PBEsol run on trigonal Bi2Mg2Ca [P-3m1], (0001) in-plane biaxial strain of -1.5% (remark: without LO-TO splitting) finished: top zone-centre optical mode = 237 cm-1
r²SCAN+SOC run on orthorhombic PtIrSr2Ge6 [Amm2] finished: near-Fermi-level density of states (DOS, window half-width ≈ 0.4 eV) = 0.304 states/eV per atom, mixing energy relative to SrIrGe3 and SrPtGe3 in the I4mm structure = -5.637 meV/atom
r2SCAN run on orthorhombic CoB [Pnma], (010) in-plane biaxial strain of +1.5% finished: near-Fermi-level density of states (DOS, window half-width ≈ 0.2 eV) = 0.246 states/eV per atom, elastic strain energy = 5.489 meV/atom, average of the two in-plane principal stresses (tension taken as positive) = 7.393 GPa
PBEsol run on triclinic Li6Cl2I3Br [P1] finished: bulk modulus B = 19 GPa
PET-MAD-S 1.6 (machine-learned potential) run on orthorhombic PbGe3Si [Imm2], uniaxial strain ε = +1.5% along [010] finished: V/N = 25.9 Å^3/atom
r2SCAN run on rhombohedral InRu2Fe [R-3m] finished: c33 = 331.4 GPa, c44 = 79.01 GPa, maximum zone-centre vibrational frequency of the computational cell = 239.7 cm-1, largest single-site spin moment (m_max) = 3.289 μ_B, Hill-averaged Poisson ratio = 0.318, polycrystalline P-wave velocity = 5.488 km s⁻¹
r2SCAN run on rhombohedral CuLaO3, uniaxial strain ε = -1.2% along [0001] finished: V/N = 11.4 Å^3/atom [experiment: unstrained CuLaO3 (R-3c): volume = 11.54 Å³/atom (diffraction)]
r2SCAN run on rhombohedral Zn3BeTe4 [R3m] finished: lattice constant a = 4.246 Å, length of lattice vector c = 41.66 Å, calculated density = 5.481 g/cm3, average nearest-neighbor distance ⟨dNN⟩ = 2.570 Å, shortest Te–X distance (X in the first shell) = 2.445 Å, largest Te–ligand distance in the first coordination shell = 2.644 Å
r2SCAN run on hexagonal PtMn3 [P63/mmc] (remark: doubtful: a missing or small moment may come from starting with too little spin, or none; without LO-TO splitting) finished: top zone-centre optical mode = 322 cm-1
r2SCAN run on SrCr2C2 [I4/mmm], -0.5% biaxial strain in the (001) plane finished: out-of-plane strain normal to (001) = 0.380 %
vdW-DF2 run on rhombohedral Sc2Te2S [R-3m] finished: E_f = -1.46 eV atom⁻¹
r²SCAN+rVV10 run on monoclinic AlGa3InAs2Sb3 [Cm] finished: electron band mass = 0.05 mₑ
PBEsol run on rhombohedral Sc2Se3 [R-3c] finished: electron band mass = 1.01 mₑ
PBEsol run on K2GaO2F [P-3m1] (remark: without LO-TO splitting) finished: top zone-centre optical mode = 517 cm-1
N12 run on triclinic InPS3Se [P1] finished: V/N = 25.8 Å^3/atom
MACE-MPA-0 (machine-learned potential) run on orthorhombic VNbO5 [Ama2] finished: V/N = 21.2 Å^3/atom
PBEsol+DMFT run on beta-V2N [P-31m] finished: largest screened d-shell local moment in the paramagnetic phase = 0.123 μ_B, maximum short-time (τ = 0) d-shell moment = 1.806 μ_B, quasiparticle mass renormalization = 1.296
PET-OMat-S (machine-learned potential) run on Hf3Zn2CdGa6 [C2/m] finished: GH = 48.15 GPa, Hill-averaged Young's modulus = 123.5 GPa, maximum zone-centre vibrational frequency of the computational cell = 201.8 cm-1, mixing energy relative to HfZnGa2 and HfCdGa2 in the P4/mmm structure = 8.073 meV/atom, Hill-averaged Poisson ratio = 0.282, polycrystalline P-wave velocity = 4.075 km s⁻¹
PET-OMat-S (machine-learned potential) run on tetragonal Fe2MnTi3 [P4/mmm] finished: E_f = -0.39 eV atom⁻¹
HSE06 run on Al6N5P [P31m] finished: calculated minimum direct band gap = 4.434 eV
HISS run on rhombohedral In7N2P4As [R3m], uniaxial strain ε = -1.5% along [11-20] finished: elastic strain energy = 1.451 meV/atom, stress along the uniaxial loading direction (positive for tension) = -1.542 GPa
PBEsol run on trigonal Al4NAs2P [P3m1] (remark: without LO-TO splitting) finished: top zone-centre optical mode = 688 cm-1
r2SCAN run on monoclinic Ga2Cu2SeSTe2 [C2] finished: lattice constant a = 12.72 Å, unit cell dimension b = 5.780 Å, length of lattice vector c = 5.740 Å, calculated density = 5.562 g/cm3, average nearest-neighbor distance ⟨dNN⟩ = 2.397 Å, conventional unit cell angle β = 116.5 degrees
r2SCAN run on tetragonal VZr2C3 [I4/mmm] finished: E_f = -0.73 eV atom⁻¹
AM05 run on cubic Si [Ia-3], uniaxial strain ε = +1.2% along [111] finished: calculated band gap = 0.00 eV [experiment: unstrained Si (BC8, Ia-3): band gap = 0.03 eV (direct)]
BLYP run on LuIrF6 [R-3] finished: c33 = 59.84 GPa, c44 = 40.57 GPa, Hill-averaged Poisson ratio = 0.183, polycrystalline P-wave velocity = 2.936 km s⁻¹, polycrystalline transverse sound velocity = 1.828 km s⁻¹, θD from the mean sound velocity = 239.4 K
OFR2 run on SnSiGe2 [Pm], +2% uniaxial strain along [010] finished: near-Fermi-level density of states (DOS, window half-width ≈ 0.2 eV) = 0.031 states/eV per atom, elastic strain energy = 1.739 meV/atom, stress along the uniaxial loading direction (positive for tension) = 1.988 GPa
PBEsol run on Ce2Rh [R-3m] finished: V/N = 22.6 Å^3/atom
r2SCAN run on hexagonal Al2NiPtTi2 [P-6m2] finished: lattice constant a = 4.339 Å, length of lattice vector c = 5.361 Å, calculated density = 7.664 g/cm3, average nearest-neighbor distance ⟨dNN⟩ = 2.545 Å
PBEsol run on tetragonal Bi2Te3 [I41md] finished: calculated band gap = 0.00 eV [experiment: Bi2Te3 (R-3m): band gap = 0.15 eV (300 K)]
optB88-vdW run on cubic Sn2Zn [Fm-3m] finished: lowest ω_opt(Γ) (< 0 if imaginary) = 63.48 cm-1
r2SCAN run on WInO4 [Cmmm], +3% biaxial strain in the (001) plane finished: lattice constant a = 6.972 Å, unit cell dimension b = 7.207 Å, length of lattice vector c = 2.970 Å, calculated density = 8.070 g/cm3, average nearest-neighbor distance ⟨dNN⟩ = 1.995 Å, shortest In–X distance (X in the first shell) = 2.161 Å